1. C6H18Cr2N12 in R-3, -1.6% uniaxial strain along [1-100]: r2SCAN+rVV10 magnetic moment per atom 0.16 μB per atom
2. KCrS2O8 in P-3: PBEsol+U magnetic moment per atom 0.25 μB per atom [observed: saturation moment per atom 0.25 μB (powder, 1.8 K, magnetisation against field)]